LaY3Pt3Ag intermetallic (Pmm2) by r2SCAN => volume 23.5 Å³ per atom
Ba2CuGeSi2 (Pmm2) by r2SCAN+rVV10 => volume 25.3 Å³ per atom
Sr2CdO2Cl2 (C2/m) by HSEsol => volume 21.1 Å³ per atom
thallium manganese fluoride (TlMnF4) (C2/c) by r2SCAN+U => volume 15.1 Å³ per atom
SmAg2Zn3 (P6/mmm) by r2SCAN => volume 18.3 Å³ per atom
strontium bismuth oxide (SrBi2O6) (P-31m) by HSE06+D3 => volume 15.4 Å³ per atom; vs measured: volume = 15.77 Å³/atom (diffraction)
YZn2SbO6 (R3) by r2SCAN => volume 11.6 Å³ per atom
Pr2O2(CO3) (Fmm2) by r2SCAN => volume 13.9 Å³ per atom
Na3SiTe3 (P21/c) by r2SCAN => volume 31.2 Å³ per atom; vs measured: volume = 30.87 Å³/atom (diffraction)
BeTe (F-43m) by r2SCAN+rVV10 => volume 22.4 Å³ per atom
barium magnesium oxide (BaMg2O3) (Cmc21) by HSE06 => volume 15.1 Å³ per atom
CaFeSi2O6 (C2/c) by r2SCAN+U => volume 11.3 Å³ per atom; vs measured: volume = 11.25 Å³/atom (diffraction)